* ordered InGa₀.₅Al₀.₅O₃ [P6̄m2], at 3 GPa: HSE06@PBE computed E_g 3.29 eV
* defect chalcopyrite ZnGa2S4 [I-4], -1% uniaxial strain along [100]: DFT (r2SCAN) V/N 20.8 Å³/atom
* Al5PAs2Sb2 [Cm], +2.4% uniaxial strain along [001]: HSE06@PBE computed E_g 1.51 eV
* CoFe [Pm3̄m]: PW91 (remark: doubtful: it includes the strain energy of another functional's geometry) formation energy from the elements 0.00 eV per atom
* O₈Ti₃W [C2/m], under biaxial strain of +0.75% in the (010) plane: DFT-LDA magnetization M 0.00 μ_B/atom
* Ag3Al [I4/mmm]: DFT (PBEsol) crystal density 8.978 g cm⁻³, average distance from each atom to its closest neighbor 2.812 angstrom, unit cell dimension a 3.976 angstrom, cell length c 8.202 angstrom, average Ag-site bond length (12 nearest neighbors) 2.841 angstrom; vs observed: Ag3Al (Mn type (cP20), P4332): density 8.7 g/cm³
* Bi2Al2As3Br3, sheet: optB88-vdW (remark: doubtful) conduction band minimum below the vacuum level 4.52 eV
* GaInO₃ [Cm], -2.4% equibiaxial strain in (010), other strain components zero: DFT (PBEsol) average distance from each atom to its closest neighbor 1.924 angstrom, min. In–1NN distance 1.993 angstrom, longest In bond length in the first coordination shell 2.197 angstrom
* NaSb [P2₁/c]: DFT (PBEsol) Hill shear modulus 8.35 GPa, isotropic Young's modulus in the Voigt–Reuss–Hill (VRH) scheme 22.23 GPa, Poisson's ratio ν_H in the Hill approximation 0.331, polycrystalline longitudinal elastic wave velocity v_l 2.827 km s⁻¹, transverse wave speed c_T in a polycrystalline solid 1.423 km s⁻¹
* ZrTiO4 [I-4m2]: hybrid DFT (HSE06) computed E_g 3.69 eV; vs observed: ZrTiO4 (alloy, Pbcn): band gap 3.65 eV (diffuse reflectance at room temperature)
* FeRu₂V [Fm3̄m]: revPBE magnetization M 1.05 μ_B/atom
* zirconium silicon sulfide (ZrSiS) [P4/nmm], +1.6% equibiaxial strain in (110), other strain components zero: DFT (r2SCAN) strain-induced change in total energy 8.230 meV/atom, average in-plane stress (σ_xx + σ_yy)/2 (tensile > 0) 4.667 GPa